compound, symmetry, system, functional, mean atomic volume [Å3/atom], lab value
LiScSe2, No. 164, -, HSEsol, 20, -
KLiMoO4 (potassium lithium molybdate), No. 173, -, r²SCANh, 17, -
MnCl (manganese(I) chloride), No. 166, -, r²SCAN+U+rVV10, 22, -
Eu3Ga5, No. 63, -, PBE, 24, Eu3Ga5 (Amm2): volume = 24.16 Å³/atom (diffraction)
gamma′-TiCo3, -, spin-paired calculation, r2SCAN, 11, TiCo3 (Pm-3m): volume = 11.80 Å³/atom (diffraction)
Sr3Cu2H9, No. 164, -, r2SCAN, 11, -
SrMn2O3, No. 71, -, r²SCAN+U, 13, -
Mn4F13, P1, -, r²SCAN+rVV10, 12, -
RuOs8Pd, No. 156, spin-paired calculation, r2SCAN, 14, -
AuGaTe2, Ibam, -, r2SCAN, 30, -
Cs2MnCl4, P21/m, -, PBE, 38, -
Fr2TiSi3O9, No. 176, -, r²SCANh, 15, -
Na2IrO3 (sodium iridate), No. 71, -, r2SCAN, 12, -
Rb2UTcO6, Fm-3m, -, r2SCAN, 14, -
LiTi3O5, No. 8, -, r2SCAN, 10, -
H3PO2Cl, No. 1, -, r²SCAN+D4, 14, -